Calculated properties

hafnium zirconium carbide (HfZr2C2) (C2/c, no. 15) by r²SCAN => K0 170 GPa
magnesium vanadium chloride (Mg2VCl6) (C2/m, no. 12) by r2SCAN+U+rVV10 => K0 24 GPa
Zr6ZnSn intermetallic (P-6m2, no. 187) by r²SCAN => K0 102 GPa
perovskite YRuO3 by r²SCAN => K0 204 GPa
gamma-indium(III) selenide by r2SCAN+rVV10 => K0 28 GPa [experimental value: bulk modulus 28.2 GPa (powder, synchrotron X-ray diffraction to 3 GPa)]
sulvanite-type copper niobium sulfide by r²SCAN => K0 43 GPa
LiCuGe (P-6m2) by r²SCAN => K0 73 GPa
thallium vanadium oxide (TlV4O8) (Cm, no. 8) by r2SCAN+U => K0 155 GPa
Gd2S3-type Sc2O3 (Pnma) by r²SCAN => K0 182 GPa [experimental value: Sc2O3 (Ia-3): bulk modulus 189 GPa (powder, equation of state)]
actinium cobalt oxide (Ac3CoO6) (Cmc21, no. 36) by r²SCAN => K0 104 GPa
KGeP (P63mc) by r²SCAN => K0 40 GPa
tavorite-type lithium vanadium fluorophosphate by r2SCAN+U+rVV10 => K0 92 GPa
cubic SrVO3 (Pm-3m, no. 221) by r²SCAN => K0 198 GPa
iron oxide (Fe8O9) (P-1, no. 2) by r2SCAN+U => K0 157 GPa
SrCaCl2F2 (P4/nmm) by r2SCAN+rVV10 => K0 61 GPa
In2Te (P-3m1) by r²SCAN => K0 27 GPa
Ni5Pt2 (C2/m) by r²SCAN => K0 225 GPa
Dy3Cu2Ga3 (Cmcm) by r²SCAN => K0 84 GPa
SrZrSi2O7 (P21/c, no. 14) by r²SCAN => K0 108 GPa
trigonal dititanium carbide (R-3m, no. 166) by r²SCAN => K0 143 GPa
strontium manganese antimonide (SrMn2Sb2) (I4/mmm, no. 139) by r²SCAN => K0 41 GPa
gadolinium telluride (Gd4Te7) (P-4m2, no. 115) by r²SCAN => K0 58 GPa
Li2ZnGeO4 (Pc) by r²SCAN => K0 91 GPa
TeSe (P3121, no. 152) by r2SCAN+rVV10 => K0 22 GPa
sodium calcium iodide (Na2CaI4) (Cmmm, no. 65) by r2SCAN+rVV10 => K0 14 GPa
CuPt-ordered Ga0.5Al0.5As (R3m, no. 160) by r²SCAN => K0 74 GPa
MgTi4Fe3Co2 intermetallic (R-3m, no. 166), spin-restricted by r²SCAN => K0 185 GPa
magnesium zirconium oxide (MgZr4O9) (C2/m, no. 12) by r²SCAN => K0 171 GPa
sodium bismuth oxide (NaBiO2) (C2/c, no. 15) by r²SCAN => K0 48 GPa
murashkoite (iron monophosphide) by r²SCAN => K0 169 GPa [experimental value: bulk modulus 205 GPa (MnP-type orthorhombic, high-pressure diffraction)]
zirconium zinc arsenide (Zr2ZnAs) (P21/m, no. 11) by r²SCAN => K0 130 GPa
Ti6GeN (R-3m, no. 166) by r²SCAN => K0 148 GPa